With HISS, we obtain for Cu2ZnSnS2Se2 [C2] a computed minimum direct band gap of 1.547 eV and a harmonic mean of the directional hole effective masses of 0.370 m₀. Calculations on TiPdSi₂ [#31] with PBEsol (remark: without LO-TO splitting) yield a highest Γ-point phonon frequency of 393 cm⁻¹. With r²SCAN, we obtain for Mg2TaCu [I4/mmm] a bulk resistivity at room temperature of 36.0 μΩ cm. Calculations on CrIr₃ [#221] with HSE06 (remark: doubtful: it includes the strain energy of another functional's geometry) yield a formation enthalpy of -0.21 eV per atom. With r²SCAN, we obtain for SrAg₃Ga₂ [#191] (on the lattice of SrPt3Ga2) a mean distance to the closest neighbouring atom of 2.686 Å and an average nearest-neighbor distance at the 8-coordinate Ag site of 2.701 Å. With N12, we obtain for MgYAlPb₂ [#156] a density of states within about 0.2 eV of the Fermi energy of 0.253 states/eV per atom. In experiments on unstrained N2 (Pa-3), the highest zone-centre phonon is 2328 cm⁻¹ (Raman). With BEEF-vdW, we obtain for N [P63/mmc] (+3% uniaxial strain along [11-20]) (remark: without LO-TO splitting) a highest Γ-point phonon frequency of 2429 cm⁻¹. Experimentally, Mo (Im-3m) has a volume of 15.57 Å³/atom (diffraction). With SOGGA, we obtain for Mo [#66] an atomic volume of 15.6 Å³ per atom. With OFR2, we obtain for Cs3KH4 [Cmmm] a formation enthalpy of -0.23 eV per atom. As measured, NaO (P-62m) at ambient pressure has a volume of 12.48 Å³/atom (diffraction). Calculations on NaO [P63/mmc] (at 1.5 GPa) with PBEsol yield an atomic volume of 12.0 Å³ per atom. With PBEsol, we obtain for Cs₄RbCuO₂Te [#123] (remark: doubtful) a low-frequency dielectric constant of 11.1. With rVV10, we obtain for Be₂TeS [#10] a harmonic mean of the directional hole effective masses of 0.391 m₀, a modulus of rigidity (Hill average) of 19.11 GPa, a VRH-averaged elastic modulus E of 48.35 GPa, a highest Γ-point phonon frequency of the simulation cell of 577.1 cm⁻¹, an enthalpy of mixing ΔH_mix from the R-3m end members BeTe and BeS of 38.94 meV atom⁻¹ and an isotropic Poisson ratio (VRH) of 0.265. With r²SCAN, we obtain for WMo₂Al [#40] a formation enthalpy of -0.20 eV per atom. Experimentally, unstrained MgGeO3 (Pbca) has an optical gap of 5.68 eV (polycrystal, 295 K, diffuse reflectance). Calculations on post-perovskite MgGeO₃ (+2.25% uniaxial strain along [010]) with PBEsol yield a computed minimum direct band gap of 2.662 eV. With r²SCAN, we obtain for YZr2N3 [P-3m1] an atomic volume of 12.8 Å³ per atom. With r²SCAN, we obtain for Zr₄NiCu [#97] (remark: without LO-TO splitting) a highest Γ-point phonon frequency of 218 cm⁻¹. Calculations on In₃Ga₂AlP₆ [#115] with PBEsol yield a K0 of 75 GPa. Calculations on Ba₂FeAuN [#123] with HSE06 yield a wavenumber of the lowest-lying optical phonon at the Brillouin zone centre (negative if imaginary) of 43.37 cm⁻¹. Calculations on Pt₂Cd₃ [#164] with HSE06 yield a density of states within about 0.2 eV of the Fermi energy of 0.305 states/eV per atom, a modulus of rigidity (Hill average) of 27.33 GPa, a VRH-averaged elastic modulus E of 75.56 GPa, a C11 of 141.2 GPa, a C12 of 98.87 GPa and a C13 of 68.61 GPa. Calculations on CsRbTl₂Hg₂S₄ [#3] with PBEsol yield an electron band mass of 0.38 m₀. With EAM (force field), we obtain for TiPtCu₄ [#216] (+3% shear strain between [110] and [001]) (remark: without LO-TO splitting) a highest Γ-point phonon frequency of 410 cm⁻¹. Calculations on Mg₄AuSn [#97] with PET-OMat-S (machine-learned potential) yield a modulus of rigidity (Hill average) of 10.78 GPa, a VRH-averaged elastic modulus E of 30.13 GPa, a C11 of 64.48 GPa, a C12 of 54.07 GPa, a C13 of 32.59 GPa and a C33 of 75.91 GPa. With PBEsol, we obtain for Ir6SiGe [I-42m] (+2.25% uniaxial strain along [001], other dimensions held) (remark: without LO-TO splitting) a highest Γ-point phonon frequency of 384 cm⁻¹. Calculations on Pt4TeS3 [Pm] with r²SCAN+rVV10 yield an atomic volume of 20.3 Å³ per atom.